DFT results

Task: estimate the LAK result for cubic perovskite KNbO₃ (at p = 16 GPa) (remark: doubtful).
Answer: hole mass (harmonic mean over directions) 1.493 m_e

Q: What does DFT-HSE06 give for Li₂PbSnS₂Se₂ in P2, monoclinic (biaxially strained by -1.5% in the (001) plane)?
A: The volume is 23.8 Å³/atom.

Task: estimate the DFT-HSE06 result for cubic CaSiO3 perovskite in Pm-3m (-2.25% biaxial strain in the (001) plane, other dimensions held).
Answer: calculated band gap 6.52 eV

Task: estimate the DFT-PBEsol result for Bi₃RuFe₂O₉ in C2/m, monoclinic.
Answer: density of states within about 0.4 eV of the Fermi level 0.614 states/eV per atom, spin polarisation near the Fermi level -43.43 % and largest spin moment on one atom 2.558 μB

Task: estimate the GAM result for ZrNb₄ in C2/m, monoclinic.
Answer: calculated band gap 0.00 eV

Q: What does DFT-r2SCAN give for W (-2.25% axial strain in the [111] direction)?
A: The volume is 15.8 Å³/atom.
In experiments on unstrained W (Im-3m), the volume is 15.85 Å³/atom (diffraction).

Q: What does HSE06+D3(BJ) give for verbeekite (PdSe₂)?
A: The transverse speed of sound in a polycrystal is 2.317 km/s and the elastic Debye temperature is 284.2 K.

Task: estimate the PBEsol+DMFT result for Ru4SiGe in Pmn21.
Answer: largest lasting moment of a d shell in the paramagnet 0.134 μB, largest instantaneous moment of a d shell 1.522 μB and mass enhancement of the quasiparticles 1.197

Task: estimate the DFT (LDA) result for In4BiS3 in I4/mmm.
Answer: calculated band gap 0.00 eV

Task: estimate the BEEF-vdW result for Fe₅Pb in P3̄m1, trigonal.
Answer: volume 14.0 Å³/atom

Task: estimate the DFT-PBEsol result for Li₃AgAl₄O₈ in R3̄m, rhombohedral (remark: doubtful: the cell is unstable against strain in DFT).
Answer: elastic constant C11 279.0 GPa, elastic constant C12 74.11 GPa, elastic constant C13 43.40 GPa, elastic constant C33 414.6 GPa and elastic constant C44 -12.70 GPa

Task: estimate the DFT-r2SCAN result for B2 CoAl in Pm3̄m, cubic (remark: doubtful).
Answer: bulk modulus 199 GPa
Measurements on it find a bulk modulus of 162 GPa.